Calculated properties

ZrGeSb(101) (#129), d_slab = 6.9 Å by PBEsol → electronic density of states near the Fermi level (within about 0.2 eV) 0.438 states/eV per atom
rocksalt RbH (#225) by SCAN → theoretical band gap 3.27 eV; vs expt.: optical gap 4.91 eV (at an unstated temperature, by optical transmission)
PdNiGe2 (#11) by PET-OMat-S (machine-learned potential) (remark: without LO-TO splitting) → highest Γ-point phonon frequency 246 cm-1
SrAl4 (I4/mmm), Ge substituting for Al (4-fold site), 1 in 20 by PBE (remark: doubtful: it includes the strain energy of another functional's geometry) → ΔE_sub -0.01 eV
TaNbCN(100) (#25), d_slab = 7.8 Å by PBEsol → average nearest-neighbor distance ⟨dNN⟩ 2.121 angstrom, separation of the film's two opposite outermost atomic planes 6.385 angstrom, min. internuclear distance 2.070 angstrom
Ga2Te3 (Cc), (010) surface, 14.2 Å film by LDA → ionization potential 5.08 eV
SrZrAl2Ge2 (#44) by PET-OMAD-S (machine-learned potential) → min. optical phonon freq. at Γ (imag. as negative) 34.77 cm-1
SnGe2Si3N8 (#6), neutral N vacancy (site 8 of 8), 28-site supercell by PBE → average outward relaxation of the first-neighbor shell around the defect 0.015 angstrom, maximum host-atom displacement 0.039 angstrom
β-Si3N4(0001), d_slab = 7.3 Å by rev-vdW-DF2 (remark: doubtful: it includes the strain energy of another functional's geometry) → γ_surf 2.94 J m⁻²; vs expt.: Si3N4 (phase not stated): mean surface energy 1.8 J/m² (clean powder surface)
InAlAsSb (#160) by SevenNet-l3i5 (machine-learned potential) → V/N 29.9 Å³ per atom
gray antimony (Sb), substitutional As dopant, sublattice concentration 1/32 by PBEsol (remark: doubtful: it includes the strain energy of another functional's geometry) → ΔE_sub 0.09 eV
EuO (Fm-3m) by r2SCAN (remark: doubtful) → electronic density of states near the Fermi level (within about 0.2 eV) 0.561 states/eV per atom, spin polarization around the Fermi energy 82.21 %
AlGaH6 (#74) by revPBE+D3(BJ) → V/N 11.9 Å³ per atom
CuSn4(110) (#68), d_slab = 11.1 Å by r2SCAN → workfunction 4.25 eV
MgSiN2(11-20) (#156), d_slab = 9.3 Å by HSE06@PBE → theoretical direct band gap 2.996 eV; vs expt.: MgSiN2 (Pna21): smallest direct gap 6.35 eV (film, optical transmittance)
ZrAs2 (#62) by PBE → E_form -0.86 eV per atom
GeSi3O8 (Cmmm), neutral Si vacancy (site 2 of 2), 24-atom cell by r2SCAN → total spin magnetic moment of the cell 3.969 μB, maximum spin magnetic moment on a single atom 0.576 μB
BiSbSeTe2 (#160) by PBE+D3(BJ) → unit cell dimension a 4.249 angstrom, unit-cell parameter c 29.22 angstrom, density 7.251 g/cc, average nearest-neighbor distance ⟨dNN⟩ 2.988 angstrom, average interlayer spacing 9.741 angstrom
Ru2Pt(001) (#71), d_slab = 4.1 Å by PBEsol → theoretical band gap 0.00 eV
rocksalt ScN(001) (#225), d_slab = 6.7 Å by PBEsol → γ_surf 1.36 J m⁻²
W2S3Se (#12), atomically thin sheet, 2-layer by PBEsol+D3(BJ) → conduction band minimum below the vacuum level 4.22 eV
ZrPI, neutral Zr-on-I antisite in a sheet, 36-atom cell, from the pure elements by PBEsol → E_form 4.62 eV
LaIrSi3(100) (#107), d_slab = 4.3 Å by r2SCAN → workfunction 4.15 eV
KPb2 (#227) by PBEsol (remark: doubtful: the k-mesh, or the interpolation on it, may be too coarse) → E_form -0.21 eV per atom